| formula | symmetry | case | theory | remark | result | expt. |
|---|---|---|---|---|---|---|
| KNaLu2O4 | R-3m | - | DFT-HSE06 | - | calculated direct gap E_g^dir 5.50 eV | - |
| BAs:Be ([Be] = 10^19.6 cm⁻³, growth temperature 900 °C, anion share 0.5) | - | - | HSE (25% exact exchange, 33% in cubic BN) defect energies in mass action | in holes, at the solubility limit | log10 of the doping limit per cubic centimeter 19.02 | - |
| Rb₂SnCl₄ | Fmm2 | - | r2SCAN+rVV10 | - | magnetic moment per atom 0.0 Bohr magnetons per atom | - |
| ZrTa3C4 | Cmmm | interstitial H | DFT-r2SCAN | - | single-atom hydrogen binding energy in the host -1.75 eV; V(host + one H atom) − V(host) 3.6 Å³; Δμ_tot of the cell upon incorporation of a single H atom 0.00 Bohr magnetons | - |
| BaAl₃ | Cmcm | - | DFT-r2SCAN | - | average volume per atom 26 Å³ per atom | - |
| LuNbO4 | Cmm2 | - | r2SCAN+rVV10 | - | average volume per atom 13 Å³ per atom | - |
| Ni₆Sn₂Si | P-62m | - | DFT-r2SCAN | - | enthalpy of formation -0.2 eV per atom | - |
| Mg₂Zn₅Ge₄TeO₁₈ | P3 | - | DFT-HSE06 | - | calculated band gap 4.3 eV | - |
| Cu5Ga | P-62m | - | DFT-r2SCAN | - | ρ_calc 9.05 g/cc; formation energy with respect to competing phases -3 meV per atom; cohesive energy (E_coh) 3.79 eV per atom; electronic DOS g(E_F) 0.27 per eV per atom | - |
| zinc-blende GaAs | F-43m | (311) surface | r2SCAN+rVV10 | - | E_surf 1.0 J/m^2 | GaAs (zinc-blende, F-43m): surface energy 0.86 J/m² ((110) face) |
| PdHfS₄ | P-3m1 | - | r2SCAN+rVV10 | - | average volume per atom 21 Å³ per atom | - |
| Rh₄B | Pm-3m | - | DFT-PBE | - | ρ_calc 10.51 g/cc; formation energy with respect to competing phases 295 meV per atom; cohesive energy (E_coh) 5.70 eV per atom; electronic DOS g(E_F) 1.90 per eV per atom | - |
| ZnTe, doped with 10^18.5 cm⁻³ Li, grown at 1000 °C with anion share 1 and 10^−1 bar of hydrogen, annealed at 500 °C | - | - | VASP (PBEsol with hybrid band edges) | - | log10 p (cm^-3) 18.31; log10 concentration at the solubility limit (at./cm³) 21.08; dopant supersaturation -0.579 eV | - |
| BaNb₂O₃(PO₄)₂ | Cm | - | DFT-r2SCAN | - | average volume per atom 15 Å³ per atom | - |
| K₂SrBr₃Cl | P-4 | - | DFT-r2SCAN | - | calculated band gap 5.1 eV | - |
| LaNiSi | P4/nmm | (001) surface, no spin | r2SCAN+rVV10 | - | workfunction 2.4 eV | - |
| Ti2Pd2In | P4/mbm | - | DFT-PBE | - | average volume per atom 17 Å³ per atom | - |
| B-type CoSi₂/Si (1/3 Al in plane 2, doping 3 × 10²⁰ cm⁻³) | - | - | DFT-PBEsol | - | ideal work of separation 3.09 J/m^2; depth of the Fermi level in the slab's own bands 0.00 eV | - |
| AlSnTaO₆ | P4₂nm | ion: Mn4+ | r2SCAN+U, scaled to measurement | - | r2SCAN+U ²E → ⁴A₂ transition energy of Mn⁴⁺ 1.83 eV | - |
| NiSi2 | Fm-3m | (110) surface, no spin | DFT-PBE | - | workfunction 4.6 eV | NiSi2 (Fm-3m): work function 5.03 eV |
| KCd₄P₃ | P4/mmm | - | r2SCAN+rVV10 | - | average volume per atom 24 Å³ per atom | KCd4P3 (R-3m): volume 24.20 Å³/atom (200 K, diffraction) |
| LiSrSF | P4/nmm | - | GW (G0W0 from r2SCAN) | - | calculated band gap 5.9 eV | - |
| La₂GeI₂ | R-3m | - | r2SCAN+rVV10 | - | energy barrier for interlayer sliding 1.28 meV/Å^2 | - |
| Ag2CdGeS4 | Pmn21 | - | DFT-r2SCAN | - | average volume per atom 23 Å³ per atom | - |
| Hg knocked out of AlP at +1.5% strain | - | - | VASP (LDA) | - | displacement energy E_d 9.09 eV; e-beam energy at the onset of atomic displacement 543 keV; Frenkel pair energy 5.18 eV; ΔV_rel of the defect pair -1.94 Å³ | - |
| CdAl₂Te₄ | I-42m | (103) facet | r2SCAN+rVV10 | - | semilocal ionization energy 5.71 eV; semilocal EA 3.82 eV | - |
| Hg₂InTaO₆ | R-3 | - | G0W0 from r2SCAN | - | calculated E_g^QP (G₀W₀) 2.61 eV | - |
| ThRu₂SiC | Cmcm | (112) facet | RPBE | - | E_ad of H using RPBE -0.75 eV; *CH₃ adsorption energy ΔE from RPBE 0.45 eV; H adsorption energy minus CH₃ adsorption energy (RPBE) -1.20 eV | - |
| MgSc2S4 | Fd-3m | - | DFT-r2SCAN | - | enthalpy of formation -2.1 eV per atom | - |
| PrBS₃ | Pna2₁ | (100) facet | DFT-r2SCAN | 4f levels left out | ionization potential 5.8 eV | - |
| CaAgSF | Ibam | - | DFT-HSE06 | - | calculated direct gap E_g^dir 3.17 eV | - |
| Sm₂PaPO₄ | R-3m | element: O, temperature: 1200, vacancies: 2 | PET-OMat corrected by r2SCAN, by classical dynamics | - | logarithm of the oxygen ion conductivity (or its upper limit) at 1200 K with 2% vacancies on the oxygen sublattice -0.72 log₁₀ of S/cm; Arrhenius activation energy of oxygen diffusivity with 2% of oxygen sites unoccupied from MD simulations using a DFT-corrected machine-learning potential 0.39 eV | - |